Computed values

Calculations on a neutral interstitial hydrogen atom (Hᵢ) in SrCa₂CuF₈ (#2) (36-atom cell) with DD-r2SCANH (remark: doubtful) yield a theoretical widest gap near the Fermi level of 4.887 eV. Calculations on a zinc atom occupying a nickel lattice site (ZnNi) in 2H-barium nickel trioxide (1 in 6) with r2SCAN meta-GGA yield a theoretical widest gap near the Fermi level of 1.416 eV and a theoretical gap between filled and empty levels of 0.261 eV. With r2SCAN meta-GGA, we obtain for a neutral carbon interstitial (Cᵢ) in CdHgC₄N₄S₄ (#1) (28-atom cell) a theoretical widest gap near the Fermi level of 1.076 eV and a theoretical gap between filled and empty levels of 0.920 eV. Experiment gives undoped CdHgC4N4S4 (I-4) a band gap of 3.27 eV. With HSE06 hybrid DFT, we obtain for a neutral Ta-on-In antisite in InTaO4 (Pnc2) (24-atom cell) (remark: doubtful: the moment doesn't fit the electron count, so bands are partly filled on this k-mesh) a theoretical widest gap near the Fermi level of 4.168 eV, a theoretical gap between filled and empty levels of 0.000 eV, a net spin moment of the cell of 1.5 μB and a largest spin moment on one atom of 0.471 μB. With revM11, we obtain for Cs₂Sb₂Al₂O₇ (#164) a theoretical widest gap near the Fermi level of 9.787 eV and a theoretical gap between filled and empty levels of 9.787 eV. Calculations on a neutral Pb vacancy (site 2 of 2) in MgPb2SnTe4 (P2/m) (32-atom cell) with HSE06 hybrid DFT yield a theoretical widest gap near the Fermi level of 0.547 eV and a theoretical gap between filled and empty levels of 0.000 eV. Calculations on a neutral sulfur interstitial (Sᵢ) in HfSnPt₂S₈ (#1) (24-atom cell) with LC-ωPBE yield a theoretical widest gap near the Fermi level of 6.100 eV and a theoretical gap between filled and empty levels of 6.100 eV. Calculations on a bromine atom occupying a sulfur lattice site (BrS) (site 3 of 3) in CdHg₂S₃ (#9) (1 in 18) with HSE06 hybrid DFT yield a theoretical widest gap near the Fermi level of 0.852 eV and a theoretical gap between filled and empty levels of 0.000 eV. Calculations on InGaAlSb₃ (#6) with DD-PBE0 yield a theoretical widest gap near the Fermi level of 0.474 eV and a theoretical gap between filled and empty levels of 0.474 eV. Calculations on MgAc₂O₄ (#139) with TASK yield a theoretical widest gap near the Fermi level of 4.016 eV and a theoretical gap between filled and empty levels of 4.016 eV. Calculations on iron(III) vanadate (#119) with r2SCAN meta-GGA yield a theoretical widest gap near the Fermi level of 2.183 eV and a theoretical gap between filled and empty levels of 2.183 eV. Experimentally, FeVO4 (P-1) has an optical gap of 2.1 eV. With DFT (PBEsol), we obtain for a neutral gold-on-sulfur antisite (AuS) (site 3 of 4) in AuAsS₄ (#2) (36-atom cell) a theoretical widest gap near the Fermi level of 0.556 eV and a theoretical gap between filled and empty levels of 0.096 eV. With r2SCAN+D3(BJ)-ATM, we obtain for a gallium atom occupying a zinc lattice site (GaZn) (site 2 of 2) in Zn₃Ta₂O₈ (#15) (1 in 6) a theoretical widest gap near the Fermi level of 3.953 eV and a theoretical gap between filled and empty levels of 0.000 eV. In experiments on undoped Zn3Ta2O8 (C2/c), the band gap is 4.5 eV (powder, UV-Vis diffuse reflectance). Calculations on a chlorine atom occupying an iodine lattice site (ClI) in Cu₂HgBr₃I (#1) (1 in 5) with HSE06 hybrid DFT yield a theoretical widest gap near the Fermi level of 1.738 eV and a theoretical gap between filled and empty levels of 1.738 eV. With DFT-LDA, we obtain for Al₇P₃As₄ (#160) a theoretical widest gap near the Fermi level of 1.378 eV and a theoretical gap between filled and empty levels of 1.378 eV. With DFT (PBEsol), we obtain for a nitrogen atom occupying an oxygen lattice site (NO) in cesium uranyl tetrachloride (#12) (25% N) a theoretical widest gap near the Fermi level of 1.579 eV and a theoretical gap between filled and empty levels of 0.558 eV. With HSE06 hybrid DFT, we obtain for SnGe₃Si₂N₈ (#166) a theoretical widest gap near the Fermi level of 2.609 eV and a theoretical gap between filled and empty levels of 2.609 eV. Calculations on a hafnium atom occupying a bismuth lattice site (HfBi) (site 2 of 3) in Bi₃SbSe₃Te₃ (#8) (1 in 9) with HSE06+D3(BJ) yield a theoretical widest gap near the Fermi level of 0.614 eV and a theoretical gap between filled and empty levels of 0.000 eV. Calculations on a germanium atom occupying a nitrogen lattice site (GeN) in La₄N₂Se₃ (#15) (25% Ge) with HSE06 hybrid DFT yield a theoretical widest gap near the Fermi level of 0.854 eV and a theoretical gap between filled and empty levels of 0.000 eV. Calculations on Zn₄SSeTe₂ (#160) with r2SCAN meta-GGA yield a theoretical widest gap near the Fermi level of 0.897 eV and a theoretical gap between filled and empty levels of 0.897 eV. With HSE06 hybrid DFT, we obtain for S substituting for I (site 1 of 2) in a sheet of ZrI2 (1 in 24) a theoretical widest gap near the Fermi level of 0.654 eV, a theoretical gap between filled and empty levels of 0.654 eV, a net spin moment of the cell of 1 μB and a largest spin moment on one atom of 0.542 μB. Calculations on Rb₂HgC₄N₄ (#141) with DD-r2SCANH yield a theoretical widest gap near the Fermi level of 10.20 eV and a theoretical gap between filled and empty levels of 10.20 eV. Calculations on a neutral tellurium monovacancy (VTe) (next to 1 Pt and 2 Sn) in Sn₃PtS₆Te₂ (#8) (24-atom cell) with HSE06 hybrid DFT yield a theoretical widest gap near the Fermi level of 0.604 eV and a theoretical gap between filled and empty levels of 0.604 eV. With HSE06 hybrid DFT, we obtain for a neutral oxygen monovacancy (VO) (next to 2 Li, 1 Nb and 1 Ta) in Li₂TaNbO₆ (#25) (40-atom cell) a theoretical widest gap near the Fermi level of 2.854 eV, a theoretical gap between filled and empty levels of 0.293 eV, a net spin moment of the cell of 2 μB and a largest spin moment on one atom of 0.680 μB.